DFT (r2SCAN) gives MgHg4Se3STe [#20] a ΔH_mix relative to MgHg4S4Te (I-4m2) and MgHg4Se4Te (I-4m2) of -10.06 meV atom⁻¹.
r²SCAN+rVV10 predicts that Lu2Au2In [#127] has a DOS within ~0.4 eV of E_F of 0.498 states/eV per atom.
optPBE-vdW predicts that V substituting for S in GaS [R-3m] (25% V) (remark: doubtful: the cell isn't fully relaxed) has a net spin magnetisation per cell of 1.625 Bohr magnetons and a largest atomic spin magnetic moment of 1.496 Bohr magnetons.
DFT (r2SCAN) predicts that FeZn3 [I4/mmm] has a magnetic moment of 0.56 μ_B/atom.
PET-MAD-S 1.6 (machine-learned potential) gives the (110) surface of Ta2Ir2AlSb [I-42d] (8.6 Å film) a γ_surf of 2.18 J/m^2.
DFT (LDA) predicts that the ordered Cd0.8Zn0.2Te (100) surface [#82] (slab thickness = 10.1 Å) has a theoretical band gap E_g of 0.96 eV. In the lab, bulk Cd0.8Zn0.2Te (alloy, F-43m) shows a band gap of 1.57 eV (300 K, optical transmission cut-on).
DFT (r2SCAN) predicts that Pb substituting for In in Zr6PdIn [Pm-3] (1 in 4) has a substitution energy E_sub of 0.06 eV.
HISS predicts that FrICl2 [#166] has a theoretical largest gap near E_F of 4.100 eV and a theoretical energy separation between the highest filled and lowest empty states of 4.100 eV.